DFT results

PET-OMat-S (machine-learned potential) run on Co2Pd2Fe (R3m) finished: atomic volume = 13.0 Å³ per atom
DFT (PBE) run on RbAu (Pm-3m) finished: atomic volume = 37.0 Å³ per atom; vs observed: volume = 34.41 Å³/atom (293 K, diffraction)
MACE-MPA-0 (machine-learned potential) run on SrZnTaO4 (I4mm) finished: atomic volume = 14.5 Å³ per atom
PET-OMat-S (machine-learned potential) run on TiVO4 (I-4m2), initial space group Imm2 finished: atomic volume = 11.6 Å³ per atom
SevenNet-0 (machine-learned potential) run on SrAl2HfO6 (I-42m) finished: atomic volume = 10.3 Å³ per atom
PBE+U run on Li2WFe3O8 (Cc) finished: atomic volume = 11.0 Å³ per atom
DFT-LDA run on rock salt SnP (Fm-3m) finished: atomic volume = 20.6 Å³ per atom
PET-MAD-S 1.6+D3(BJ) (machine-learned potential) run on 24R-SiC, biaxially strained by -1% in the (0001) plane finished: atomic volume = 10.1 Å³ per atom; vs observed: unstrained SiC (24-layer polytype, R3m): volume = 10.37 Å³/atom (diffraction)
DFT (PBEsol) run on Ru4Pt2NiAl7 (P4mm), external pressure of 2 GPa finished: atomic volume = 13.1 Å³ per atom
optB86b-vdW run on WTaSe3Te (P3m1) finished: atomic volume = 22.5 Å³ per atom
DFT (PBE) run on CoSi (Fm-3m) finished: atomic volume = 12.6 Å³ per atom
DFT (PBEsol) run on ZnWO3 (R-3c) finished: atomic volume = 10.5 Å³ per atom
DFT (PBE) run on Cu2ZnGeTe4 (I-42m) finished: atomic volume = 28.1 Å³ per atom
DFT (PBEsol) run on V2N (P-3m1) finished: atomic volume = 10.3 Å³ per atom
DFT (PBEsol) run on Cu2CdSnTe4 (I-42m), at 0.5 GPa finished: atomic volume = 29.2 Å³ per atom
DFT (PBE) run on Na2CO3 (C2/m), biaxially strained by +2% in the (010) plane finished: atomic volume = 12.3 Å³ per atom; vs observed: unstrained Na2CO3 (C2/m): volume = 11.52 Å³/atom (diffraction)
DFT (PBEsol) run on Sc2BN3 (P3m1) finished: atomic volume = 11.6 Å³ per atom
SevenNet-0 (machine-learned potential) run on NaBaZrBiO6 (F-43m) finished: atomic volume = 15.1 Å³ per atom
SevenNet-0 (machine-learned potential) run on IrNiSi2 (Pmn21) (remark: doubtful: it relaxed to a cell whose proportions differ from the given one's by over 8%) finished: atomic volume = 13.4 Å³ per atom
r2SCAN+rVV10 run on ZrNiGe2Si2 (C2) finished: atomic volume = 15.6 Å³ per atom
DFT (PBEsol) run on HfMo2Nb2N5 (I4mm) finished: atomic volume = 10.5 Å³ per atom
MACE-MPA-0 (machine-learned potential) run on Nb5C2N3 (R-3m) finished: atomic volume = 11.2 Å³ per atom
DFT (PBE) run on MgGeO3 ilmenite finished: atomic volume = 10.1 Å³ per atom; vs observed: volume = 9.67 Å³/atom (diffraction)
r2SCAN meta-GGA run on CsLuTi2O6 (Amm2), at 1.5 GPa finished: atomic volume = 12.5 Å³ per atom